Calculated properties

| Compound | Symmetry | Case | Theory | Remark | Result | measured |
|---|---|---|---|---|---|---|
| NaPt2S3 | R-3m, #166 | - | HSE06@PBE | - | theoretical smallest direct gap 1.874 eV | - |
| CoPtNi2Si4 | Pm, #6 | -2% uniaxial strain along [001] | r2SCAN meta-GGA | - | lattice constant a 5.178 Å; lattice constant b 3.412 Å; lattice constant c 5.670 Å; density 8.020 g/cm³; mean distance to the nearest neighbour 2.289 Å; shortest distance from Ni to its first shell of neighbours 2.234 Å | - |
| GaAlBi2 | P3m1, #156 | -1.6% uniaxial strain along [0001] | DFT (PBEsol) | - | energy relative to the unstrained cell 2.020 meV/atom; uniaxial stress, positive in tension -1.249 GPa | - |
| GeSi5N8 | I-4, #82 | -1.5% biaxial strain in the (001) plane | DFT (PBE) | - | mean electron mass 0.89 electron masses | - |
| ZnNiB | Pmn21 | - | DFT (PBEsol) | - | energy of formation 0.0 eV per atom | - |
| hexagonal nickel monoselenide | - | at 2.5 GPa | r2SCAN meta-GGA | without LO-TO splitting | top optical phonon 220 cm⁻¹ | - |
| In3Al3P3Sb2As | Amm2, #38 | - | PET-MAD-S 1.6 (machine-learned potential) | - | bulk modulus 59 GPa | - |
| HgMgSnSe2S2 | C2, #5 | - | DFT (PBEsol) | - | mean distance from the Mg site to its 4 nearest neighbours 2.520 Å | - |
| orthorhombic bismuth orthoniobate | - | - | DFT (PBEsol) | - | volume 14 Å³ per atom | volume = 13.83 Å³/atom (diffraction) |
| Be3ZnTe4 | R3m, #160 | - | DFT (PBEsol) | - | density 5.314 g/cm³; mean distance to the nearest neighbour 2.450 Å; lattice constant a 4.049 Å; lattice constant c 39.80 Å; mean distance from the Te site to its 4 nearest neighbours 2.484 Å | - |
| ScTaO4 | Cmc21 | +1.6% biaxial strain in the (100) plane, other dimensions held | DFT (PBE) | - | mean distance to the nearest neighbour 1.975 Å; shortest distance from O to its first shell of neighbours 1.851 Å; longest distance from O to its first shell of neighbours 2.271 Å | - |
| SnSi7C8 | P3m1, #156 | +4.5% shear strain between [0001] and [1-100] | PET-OMat-S+D3(BJ) (machine-learned potential) | - | energy relative to the unstrained cell 9.303 meV/atom; shear stress 6.124 GPa | - |